Calculated properties

Formula  Space group  System  Theory  Result  expt.
rhombohedral Sr₃Sb₂O₈  R-3m, #166  -  HISS+SOC  softest optical mode frequency at q = 0 (negative if unstable) -104.5 cm-1  -
Ag2InAlTe4  I-4  -  r2SCAN meta-GGA  formation enthalpy -0.4 eV per atom  -
hexagonal BeZn₂SeTe₂  P6₃mc, #186  -  HSE06 hybrid DFT  calculated band gap 1.8 eV  -
alpha′-Ag3In  Pm-3m  -  GGA-PBEsol  EPC constant λ 0.305; electron mean free path at 300 K 18.47 nm  -
orthorhombic VW  Cmmm, #65  -  HISS  electronic density of states near the Fermi level (within about 0.2 eV) 0.612 states/eV per atom; average Fermi velocity 6.545 10⁵ m/s  -
orthorhombic Pd₄Al₃  Immm, #71  -  PET-OMAD-S (machine-learned potential)  Voigt–Reuss–Hill shear modulus 44.87 GPa; polycrystalline Young's modulus (Hill) 122.5 GPa; maximum phonon frequency at Γ (simulation cell) 347.1 cm-1; ν_H 0.366; longitudinal sound velocity v_l (polycrystalline) 5.046 km s⁻¹; speed of sound (shear waves, polycrystal) 2.322 km s⁻¹  -
triclinic C₂INO  P-1, #2  -  r²SCAN+D3(BJ)  formation enthalpy 0.0 eV per atom  -
tetragonal CoRu₃Sn₈  P422, #89  -  r2SCAN meta-GGA  average volume per atom 19 Å³ per atom  -
trigonal CsKPF₆  P3m1, #156  -  SevenNet-0 (machine-learned potential)  average volume per atom 28 Å³ per atom  -
orthorhombic Mo₂Al₃  Fdd2, #43  -  HISS+SOC  calculated band gap 0.0 eV  -
AsGaO2S  P4mm  -  r²SCAN+D3(BJ)  electron effective mass 0.26 m_0  -
monoclinic Mg₄SSe₂Te  C2/m, #12  -  PET-OMAD-S (machine-learned potential)  formation enthalpy -1.2 eV per atom  -
monoclinic Sc₄PAsBi₂  P2/m, #10  pressure: 1 GPa  r2SCAN meta-GGA  a 6.863 angstrom; b-axis length 3.958 angstrom; cell parameter along the c axis 7.094 angstrom; density 6.405 g/cc; average nearest-neighbor distance 2.768 angstrom; minimum first-shell coordination distance d_min of Sc 2.694 angstrom  -
monoclinic Ag₂In₂SeSTe₂  C2, #5  -  r2SCAN meta-GGA  average volume per atom 30 Å³ per atom  -
trigonal CaAl₂Si₂O₈  P-3, #147  -  PET-OMAD-S (machine-learned potential)  average volume per atom 13 Å³ per atom  CaAl2Si2O8 (P-1): volume = 12.87 Å³/atom (diffraction)
orthorhombic Ba₃SrCo₂Pd₂N₂  Fmmm, #69  -  SevenNet-0 (machine-learned potential)  bulk modulus B 59 GPa  -